First-principles data

DFT-PBEsol run on intermetallic FeCo₄Mn₈ (space group C2/m, #12), under an applied pressure of 8 GPa (remark: doubtful) finished: volume = 10.0 Å³/atom
SevenNet-0 (machine-learned potential) run on Mn3Fe2Co2 (space group R3m), +1% biaxial strain in the (0001) plane finished: volume = 10.9 Å³/atom
r²SCAN+D3(BJ) run on zirconium selenide (Zr₃Se₂) (space group I4/mmm, #139), under an applied pressure of 4.5 GPa finished: volume = 20.3 Å³/atom
r²SCAN+D3(BJ)-ATM run on niobium molybdenum carbide (NbMoC₂) (space group P-62m, #189) finished: volume = 10.9 Å³/atom
rVV10 run on C₆H₁₀O₃ (space group P3₂, #145), under an applied pressure of 2 GPa finished: volume = 7.5 Å³/atom; vs observed: C6H10O3 (P32) at ambient pressure: volume 8.81 Å³/atom (180 K, diffraction)
r²SCAN+rVV10 run on Pd5PtC2 (space group C2) finished: volume = 13.1 Å³/atom
DFT-PBEsol run on CdSnSTe (space group Pm, #6) finished: volume = 25.7 Å³/atom
DFT-r2SCAN run on calcite-type InBO₃ (space group R-3c, #167), uniaxial strain ∥ [1-100]: +2% finished: volume = 10.6 Å³/atom; vs observed: unstrained InBO3 (R-3c): volume 10.36 Å³/atom (296 K, diffraction)
optB88-vdW run on intermetallic Au₂InBi₃ (space group P4/mmm, #123) finished: volume = 27.3 Å³/atom
DFT-PBEsol run on HfZrTi2Nb4Ge4 (space group Amm2) finished: volume = 17.3 Å³/atom
rVV10 run on cobalt telluride (CoTe) (space group P4/nmm, #129) finished: volume = 21.9 Å³/atom
DFT-r2SCAN run on Ba2LaRuO6 (space group R-3), -1.6% uniaxial strain along [1-100] finished: volume = 15.7 Å³/atom; vs observed: unstrained Ba2LaRuO6 (P-1): volume 15.59 Å³/atom (diffraction)
PET-OMAD-S (machine-learned potential) run on In₃GaTe₃Se (space group Cm, #8), uniaxial strain ∥ [010]: -0.75% finished: volume = 26.7 Å³/atom
DFT-PBEsol run on hafnium titanium niobium nitride (Hf₄TiNbN₆) (space group P3m1, #156) finished: volume = 10.9 Å³/atom
DFT-r2SCAN run on Ag₃InP₂O₈ (space group C2/m, #12), under biaxial strain of +1.5% in the (001) plane finished: volume = 12.7 Å³/atom
CHGNet 0.3.0 (machine-learned potential) run on intermetallic SrNiCoSn₂ (space group P4/nmm, #129), under biaxial strain of -0.5% in the (001) plane finished: volume = 20.8 Å³/atom